Calculated properties

Q: What does DFT-PBEsol give for tetragonal ordered CsCl0.5Br0.5 in P4/mmm (+3% biaxial strain in (001), no Poisson relaxation) (remark: without LO-TO splitting)?
A: The highest phonon wavenumber at q = 0 (without LO–TO splitting) is 79 cm^-1.

Q: What does PET-OMat-S+D3(BJ) (machine-learned potential) give for trigonal ordered Cd0.5Zn0.5S in P3m1 (-1.2% equibiaxial strain in (0001))?
A: The V/N is 21.9 Å3/atom.

Task: estimate the DFT-PBEsol result for CdHgTe2 in P-4m2 (-1% uniaxial strain along [100]).
Answer: c-axis lattice parameter 6.533 Å, crystallographic density Dx 6.870 g cm⁻³, avg. NN distance rNN 2.812 Å, min. Hg–1NN distance 2.818 Å, first-shell Hg bond distance (max.) 2.820 Å and avg. transverse strain εT 0.359 %

Task: estimate the PET-OMat-S (machine-learned potential) result for AlBN2 in P3m1.
Answer: V/N 8.3 Å3/atom

Q: What does DFT-PBE give for orthorhombic Ta2O5 (ditantalum pentoxide) in Cmmm (+2% equibiaxial strain in (100))?
A: The energy difference ΔE with respect to the unstrained lattice is 15.53 meV per atom and the mean in-plane stress (negative in compression) is 8.733 GPa.

Task: estimate the PBE+D3(BJ) result for rhombohedral ordered GaTe0.5Se0.5 in R3m (-1% equibiaxial strain in (0001)).
Answer: computed VBM–CBM gap 0.44 eV
As measured, GaTe0.5Se0.5 (alloy, monoclinic, C2/m) has a band gap of 1.8 eV (nanostructure, photoluminescence).

Task: estimate the optB86b-vdW result for monoclinic ordered PtGe0.25Si0.75 in Pm.
Answer: N(E) within ~0.2 eV of EF 0.248 states/eV per atom

Task: estimate the RPBE result for monoclinic SnCdSeTe in Cm.
Answer: N(E) within ~0.2 eV of EF 0.102 states/eV per atom

Q: What does DFT-PBEsol give for C15 ScAl2 in Fd-3m (+4.5% equibiaxial strain in (001))?
A: The computed VBM–CBM gap is 0.00 eV.
Experimentally, unstrained ScAl2 (C15 (Cu2Mg type), Fd-3m) has a band gap of 0 eV (a metal, no gap).

Q: What does optB88-vdW give for trigonal CaMn2SbBi in P3m1?
A: The total magnetic moment per atom is 0.00 μ_B/atom.

Q: What does DFT-PBEsol give for tetragonal Ba2CuMoSe6 in I4/m?
A: The ΔHf is -0.88 eV atom⁻¹.

Task: estimate the DFT-PBEsol result for monoclinic LaP5 (lanthanum pentaphosphide) in P21/m (+1.5% equibiaxial strain in (001)) (remark: doubtful: this method may have relaxed the cell to another structure than the given one).
Answer: first-shell La bond distance (max.) 3.329 Å and strain perpendicular to the (001) plane -0.650 %

Q: What does DFT (LDA) give for rhombohedral GaSbP6 in R3m (+2% equibiaxial strain in (0001))?
A: The N(E) within ~0.2 eV of EF is 0.186 states/eV per atom.

Task: estimate the rev-vdW-DF2 result for orthorhombic ordered RuCl1.5Br1.5 in Amm2.
Answer: ΔHf -0.62 eV atom⁻¹

Task: estimate the DFT-PBE result for PdAg3 in I4/mmm (-1.5% uniaxial strain along [001]).
Answer: N(E) within ~0.2 eV of EF 0.283 states/eV per atom, avg. Fermi velocity vF 10.20 10⁵ m/s, energy difference ΔE with respect to the unstrained lattice 0.610 meV per atom and σ (uniaxial, tension positive) -0.584 GPa

Task: estimate the DFT (LDA) result for cubic GaHF in F-43m (P = 12 GPa).
Answer: V/N 9.8 Å3/atom

Q: What does SevenNet-0 (machine-learned potential) give for tetragonal Ge2HfZrO6 in P4/mmm?
A: The G_Hill is 48.33 GPa, the Young's modulus (Voigt–Reuss–Hill average) is 132.4 GPa, the C11 is 233.7 GPa, the C12 is 183.2 GPa, the C13 is 90.37 GPa and the C33 is 325.8 GPa.

Task: estimate the PET-OMat-S (machine-learned potential) result for tetragonal Ba2Pd4PGe3 in P4mm.
Answer: G_Hill 34.54 GPa, Young's modulus (Voigt–Reuss–Hill average) 89.08 GPa, C11 117.2 GPa, C12 36.59 GPa, C13 54.41 GPa and C33 109.6 GPa

Q: What does DFT-PBEsol give for a 2D sheet of InSbSe3?
A: The lowest zone-center optical phonon frequency (negative if imaginary) is 33.27 cm^-1.

Q: What does DFT-PBEsol give for NiAs-type baria?
A: The V/N is 19.9 Å3/atom.

Task: estimate the DFT (LDA) result for tetragonal InAl2Sb3 in I-4m2.
Answer: C33 76.12 GPa and C44 34.56 GPa

Q: What does DFT-PBEsol give for CdPtH6 in R-3 (at 1.5 GPa)?
A: The V/N is 8.6 Å3/atom.

Q: What does rigid-ion Morse (force field) give for Mg2GeO4 in P-3m1 (-1% biaxial strain in the (0001) plane)?
A: The V/N is 11.2 Å3/atom.
As measured, unstrained Mg2GeO4 (Fd-3m) has a volume of 10.01 Å³/atom (diffraction).

Task: estimate the MACE-MPA-0 (machine-learned potential) result for CaSrZr2O6 in P4/mmm.
Answer: V/N 14.6 Å3/atom